Computed values

At the rSCAN level, Rh3Ir [No. 187] (remark: doubtful: it includes the strain energy of another functional's geometry) shows a formation energy of 0.0 eV per atom.
At the r2SCAN+D3(BJ) level, PtF2Br2 [No. 65] (remark: doubtful) shows a direction-averaged hole mass m_h (harmonic mean) of 1.163 m_e.
At the PBEsol level, ordered CsK0.25Rb0.75Te [No. 215] shows a CBM effective mass of 0.31 m_e.
According to r2SCAN, LaGeTaO6 [No. 163] has a computed E_g (direct) of 4.193 eV.
According to PBEsol, GaMo2C MAX phase has a mean atomic volume of 13 Å3/atom.
According to HSE06, HfY2LaO [No. 123] (remark: doubtful: it includes the strain energy of another functional's geometry) has a formation energy of -1.0 eV per atom.
At the HSE06 level, Y3Te2Se [No. 164] shows a mean atomic volume of 27 Å3/atom.
According to PBEsol, SnRu2Zr [No. 225] (-1% biaxial strain parallel to (001)) (remark: without LO-TO splitting) has a highest Γ-point phonon frequency of 220 cm-1.
According to PBEsol, AgYOS [No. 166] has a computed E_g (direct) of 1.057 eV.
According to PBEsol, ordered ZnSi0.75Ge0.25N2 [No. 1] has a shear modulus (VRH average) of 113.0 GPa, a Young's modulus E in the Hill approximation of 285.5 GPa, a frequency of the highest optical mode at Γ in the computed cell of 895.6 cm-1, a ΔH_mix relative to ZnSiN2 (Pna21) and ZnGeN2 (Pna21) of 3.913 meV per atom, a Poisson's ratio ν_H in the Hill approximation of 0.264 and a longitudinal sound velocity v_l (polycrystalline) of 8.194 km/s.
According to RS-DDH, CuScTe2 [No. 113] has a computed E_g of 0.7 eV.
At the LDA level, BeRbCl3 [No. 36] shows a CBM effective mass of 0.43 m_e.
At the HSE06 level, CdO [No. 87] (uniaxial strain ∥ [100]: +1.2%) shows a lattice constant c of 3.739 Å, a density of 5.505 g cm⁻³, a ⟨d_NN⟩ of 2.124 Å, a shortest Cd–X distance (X in the first shell) of 2.122 Å, a distance from Cd to its farthest first-shell neighbor of 2.234 Å and an average strain perpendicular to the loading direction of -0.528 %. When unstrained CdO (rock-salt, Fm-3m) is measured, the density is 8.15 g/cm³.
According to PBEsol, ordered Cs0.25Rb0.75AsH [No. 1] (remark: doubtful: it relaxed to a cell whose proportions differ from the given one's by over 8%) has a formation energy of -0.3 eV per atom.
At the PBEsol level, Co2Sr2OSe2F2 [No. 139] (at a pressure of 12 GPa) (remark: without LO-TO splitting) shows a highest Γ-point phonon frequency of 438 cm-1.
According to SCAN0, NiSn2F6 [No. 147] has a largest on-site spin moment of 1.830 μB.
According to PBEsol, Sn2CdBaSe4 [No. 12] (cell parameters taken from PbCdSn2Se4) has a lowest optical-branch frequency at the BZ center (negative for an imaginary mode) of 58.70 cm-1.
At the PBEsol level, FeZrSr2O6 [No. 225] (remark: doubtful; without LO-TO splitting) shows a highest Γ-point phonon frequency of 816 cm-1.
According to evGW0@r2SCAN, stannite HgCu2SiTe4 [No. 121] (uniaxially strained by +1.6% along [100], zero transverse strain) has a computed E_g of 0.4 eV.
At the r2SCAN level, Ag4O3 [No. 141] shows a lowest optical-branch frequency at the BZ center (negative for an imaginary mode) of -85.62 cm-1.
According to LDA, NiTi2 [No. 139] has an electronic DOS in a window of about ±0.2 eV centered on the Fermi energy of 0.746 states/eV per atom and an average electron speed at the Fermi level of 3.382 10⁵ m/s.
According to LDA, ordered Mg0.25Cd0.75S0.5Se0.5 [No. 6] has a mean atomic volume of 25 Å3/atom.
At the AM05 level, tetragonal CdCu2GeSe4 (-3.6% biaxial strain parallel to (001)) (remark: without LO-TO splitting) shows a highest Γ-point phonon frequency of 261 cm-1. As measured, unstrained CdCu2GeSe4 (Pmn21) has a highest zone-centre phonon of 277 cm⁻¹ (powder, 295 K, micro-Raman).
At the GLLB-SC level, Li2SrSiTe4 [No. 121] (+0.8% biaxial strain parallel to (001)) shows a computed E_g of 1.5 eV.